## Cd3S2Se [P-3m1]
HSE06+D3(BJ) results
computed bandgap: 0.7 eV

## Sr2OCl2 [Cmmm], at 6 GPa
DFT (r2SCAN) results
average volume per atom: 22 Å³/atom

## SrCuOTe [Cmcm]
MACE-MPA-0 (machine-learned potential) results
remark: doubtful: it relaxed to a cell whose proportions differ from the given one's by over 8%
average volume per atom: 26 Å³/atom

## In6Se7 [P21/m]
DFT (PBEsol) results
a: 9.406 Å
b lattice parameter: 4.069 Å
c: 17.50 Å
crystallographic density Dx: 6.262 g cm⁻³
⟨dNN⟩: 2.721 Å
conventional unit cell angle β: 100.6 °
experiment: a = 9.433, b = 4.068 Å (300 K, powder X-ray diffraction, on the paper's own axes)

## CaSnZr2O6 [Pmm2]
WC results
remark: doubtful: it relaxed to a cell whose proportions differ from the given one's by over 8%
computed smallest direct gap: 2.857 eV

## nickel(II) bromide [P-3m1], at 3 GPa
DFT (PBE) results
net magnetization: 0.7 μB/atom

## InGa2As2Sb [Imm2]
PET-OMat-S (machine-learned potential) results
lowest ω_opt(Γ) (< 0 if imaginary): 49.40 cm^-1

## SrCaSn2O6 [Fm-3m], at 5 GPa
revTPSS results
average volume per atom: 13 Å³/atom

## FeB-type YNi [Pnma]
DFT (PBEsol) results
longest Y–X distance (X = first-shell neighbor): 2.927 Å

## AuInAs2 [P4/mmm]
DFT (PBE) results
average volume per atom: 22 Å³/atom

## TiV3O8 [P2/m], -2.25% biaxial strain in the (001) plane
revPBE results
net magnetization: 0.2 μB/atom

## Ni6SbSe2 [I4mm]
DFT (PBEsol) results
crystallographic density Dx: 8.538 g cm⁻³
⟨dNN⟩: 2.390 Å
a: 3.665 Å
c: 18.30 Å
mean first-shell distance at the Se site: 2.423 Å